NbIr3 (Pm-3m): calculated and measured properties

Volume: calculated: vdW-DF2 16.16 Å³/atom; OFR2 14.7 Å³/atom; r2SCAN 14.82 Å³/atom; PBEsol 14.62 Å³/atom; optB88-vdW 15.12 Å³/atom; PBE 15.07 Å³/atom; r2SCAN-L 15.09 Å³/atom; rev-vdW-DF2 15 Å³/atom; HISS 14.47 Å³/atom; PET-OMat-S (machine-learned potential) 15.16 Å³/atom; MACE-MPA-0 (machine-learned potential) 15.2 Å³/atom; HSE06 14.6 Å³/atom; LDA 14.4 Å³/atom; PET-OMAD-S (machine-learned potential) 14.64 Å³/atom | lab: 14.72 Å³/atom (diffraction)
Density: calculated: PBEsol 19 g/cm³; r2SCAN 18.75 g/cm³; PBE 18.44 g/cm³ | lab: 18.8 g/cm³ (L12)
Lattice constant a: calculated: PBEsol 3.882 Å; PBE 3.921 Å; r2SCAN 3.899 Å | lab: 3.893 Å (diffraction)